{"formula": "platinum silicide PtSi", "sg": "Pm-3m", "lab value": "PtSi (Pnma): formation enthalpy -120 kJ/mol (298.15 K)", "xc": "DFT-r2SCAN", "formation energy from the elements [eV/atom]": -0.1}
{"formula": "barium hafnium zirconium oxide Ba2HfZrO6", "sg": "Fm-3m", "xc": "DFT-PBE", "formation energy from the elements [eV/atom]": -3.3}